Computed values

ZrPtSe₄ (P2/m, No. 10)
functional: WC
remark: doubtful: it includes the strain energy of another functional's geometry
E_f: -0.78 eV per atom

ordered Ba₀.₇₅Sr₀.₂₅Si₂ (Cmmm, No. 65)
functional: PET-OMAD-S (machine-learned potential)
cell volume per atom: 24.0 Å³ per atom

zinc-blende CdTe
functional: PBE
remark: without LO-TO splitting
top zone-centre optical mode: 134 cm⁻¹
expt.: highest zone-centre phonon 141 cm⁻¹ (Raman scattering)

CaSrSn2O6 (P4/mmm), at 4 GPa
functional: PBEsol
electron band mass: 0.22 m0

CuBiBr₂I₂ (P2/m, No. 10), external pressure of 3 GPa
functional: LDA+U
electron band mass: 0.36 m0

NbSnC₂ (P-3m1, No. 164)
functional: PET-OMAD-S (machine-learned potential)
lowest ω_opt(Γ) (< 0 if imaginary): -147.7 cm⁻¹

cementite (Fe₃C)
functional: RPBE
net magnetic moment μ: 1.45 μB/atom
expt.: saturation moment per atom 1.2 μB (cementite, 291 K, average per Fe atom at 18 C)

ordered Al₀.₅In₀.₅CuO₂ (P2/m, No. 10), at the lattice parameters of ScCu₂InO₄
functional: LAK
remark: doubtful
hole eff. mass (directional harmonic avg.): 1.579 m0